Simulation summary

Q: What does PBEsol give for fcc cobalt?
A: The net magnetization is 1.62 μ_B/atom.
In the lab, it shows a net moment of 1.75 μB/atom (extrapolated to 0 K, by extrapolation from cubic alloys).

Q: What does PBEsol give for FeIr₈ [I4/mmm, #139] (+2% equibiaxial strain in (001))?
A: The net magnetization is 0.17 μ_B/atom.

Task: estimate the LDA+U result for NbVF₆ [Fm-3m, #225] (remark: not the ground state).
Answer: net magnetization 0.25 μ_B/atom

Q: What does PBEsol give for K₂HfRuO₆ [Fm-3m, #225]?
A: The net magnetization is 0.02 μ_B/atom.

Q: What does mBEEF give for Cs₂MoBr₅I [I4mm, #107]?
A: The net magnetization is 0.22 μ_B/atom.

Q: What does HSE06 give for Fe₂Pt [P-3m1, #164] (20 GPa)?
A: The net magnetization is 2.29 μ_B/atom.

Q: What does LDA give for SrCuMnGe₂ [F222, #22] (I-4m2 ordering)?
A: The net magnetization is 0.62 μ_B/atom.

Task: estimate the vdW-DF2 result for IrIn₂BiO₈ [Cmmm, #65].
Answer: net magnetization 0.13 μ_B/atom

Q: What does LAK give for LaCoNb₂O₇Br [P4/mmm, #123]?
A: The net magnetization is 0.25 μ_B/atom.

Task: estimate the PBEsol result for MnFe3Al2 [Cmmm] (at 2 GPa).
Answer: net magnetization 0.26 μ_B/atom

Q: What does MS-B86bl give for NaVCoP2 [I-4m2]?
A: The net magnetization is 0.31 μ_B/atom.

Task: estimate the r2SCAN result for Mn₃FeHg₂Al₂ [Fmmm, #69].
Answer: net magnetization 1.70 μ_B/atom

Q: What does SOGGA give for MoMn3Te4 [P-43m] (remark: doubtful)?
A: The net magnetization is 1.14 μ_B/atom.

Q: What does r2SCAN give for AgMnTiTe4 [Imma]?
A: The net magnetization is 0.00 μ_B/atom.

Task: estimate the r2SCAN result for TiVPb₂S₈ [P-3m1, #164].
Answer: net magnetization 0.08 μ_B/atom

Q: What does BEEF-vdW give for Fe₃Co₂Al₃ [R3m, #160] (12 GPa)?
A: The net magnetization is 0.41 μ_B/atom.

Task: estimate the HSE06 result for Co₂AgCu [I-4m2, #119] (remark: doubtful: the cells may be in different spin or electronic states, so their differences needn't come from the stated change).
Answer: net magnetization 0.98 μ_B/atom

Q: What does PBEsol give for VPd₃ [Fmmm, #69] (+2% equibiaxial strain in (001))?
A: The net magnetization is 0.00 μ_B/atom.

Task: estimate the PBEsol result for Pb2CrWO6 [Fm-3m] (-1.6% uniaxial strain along [110]).
Answer: net magnetization 0.20 μ_B/atom

Q: What does HSE06 give for MnFe3PtPd [Pmm2]?
A: The net magnetization is 2.32 μ_B/atom.

Q: What does WC give for Fe₅CoNi [Cm, #8]?
A: The net magnetization is 2.21 μ_B/atom.

Task: estimate the AM05+U result for La3FeAl2O9 [Cmmm] (+1.6% uniaxial strain along [010]).
Answer: net magnetization 0.33 μ_B/atom

Q: What does HSE06 give for W₅Co [Cmmm, #65]?
A: The net magnetization is 0.42 μ_B/atom.

Task: estimate the HSE06 result for Ag₂Ni₅ [I4/mmm, #139] (remark: doubtful: the cell isn't fully relaxed).
Answer: net magnetization 0.62 μ_B/atom